Simulation summary

Q: What does PET-OMat-S (machine-learned potential) give for CGe2Pb3 (P3m1, trigonal)?
A: The volume is 28.7 Å³/atom.

Task: estimate the PBEsol result for hexagonal close-packed iridium (at p = 10 GPa) (remark: without LO-TO splitting).
Answer: highest zone-center phonon frequency 228 cm-1

Task: estimate the PBE+D4 result for α-lithium metaaluminate (R-3m, rhombohedral).
Answer: hole mass (harmonic mean over directions) 1.736 m_e

Q: What does AM05 give for CoNiRuSi6 (P3m1, trigonal) (under biaxial strain of +3% in the (0001) plane)?
A: The density of states within about 0.2 eV of the Fermi level is 0.385 states/eV per atom.

Q: What does PBE+D3+SOC give for NNaSn (P6_3mc, hexagonal) (-1% [0001] uniaxial strain)?
A: The calculated smallest direct gap is 1.311 eV.

Task: estimate the r2SCAN result for Zn2SSe (P3m1) (+1% biaxial strain in the (0001) plane, other dimensions held).
Answer: lowest optical phonon at the zone centre (negative if imaginary) 63.80 cm⁻¹

Q: What does LDA give for MgO6Sn5 (P4mm, tetragonal) (under biaxial strain of -0.8% in the (001) plane)?
A: The calculated band gap is 0.24 eV.

Task: estimate the PBE+U result for NaNiAs3O9 (P-6c2).
Answer: lattice constant a 6.864 Å and lattice constant c 10.24 Å

Q: What does optB86b-vdW+U give for MnAl2O4 (manganese aluminum oxide) (Fd-3m, cubic) (at the lattice parameters of MnV2O4)?
A: The net magnetic moment is 0.71 μB/atom.

Task: estimate the PBE result for NiGe (nickel germanide) (Pm-3m, cubic).
Answer: lattice constant a 2.974 Å, density 8.292 g/cm³ and mean distance to the nearest neighbour 2.575 Å

Q: What does PBEsol give for IPZn2 (R3m, rhombohedral) (at p = 1.5 GPa) (remark: without LO-TO splitting)?
A: The highest zone-center phonon frequency is 358 cm-1.

Task: estimate the SevenNet-0 (machine-learned potential) result for NaPd4Sb2 (R-3m, rhombohedral).
Answer: elastic constant C44 10.36 GPa, Poisson's ratio (Hill average) 0.405, longitudinal speed of sound in a polycrystal 3.130 km/s, transverse speed of sound in a polycrystal 1.252 km/s and elastic Debye temperature 154.9 K

Q: What does PBE+D3(BJ) give for ordered W0.5Mo0.5Te2 (P2_1/m, monoclinic)?
A: The volume is 24.3 Å³/atom.

Q: What does r2SCAN give for CsCl-type RuSc (+3% [110] uniaxial strain)?
A: The lowest optical phonon at the zone centre (negative if imaginary) is 199.9 cm⁻¹.

Task: estimate the r2SCAN result for rock-salt SnSe (Fm-3m) (+1.5% uniaxial strain along [001]).
Answer: volume 27.5 Å³/atom
Measurements on unstrained SnSe (Fm-3m) find a volume of 27.27 Å³/atom (diffraction).

Q: What does PBEsol give for brookite titania (Pbca, orthorhombic)?
A: The static dielectric constant is 63.6.
Experiment gives it a static permittivity of 80 (brookite, natural mineral sample).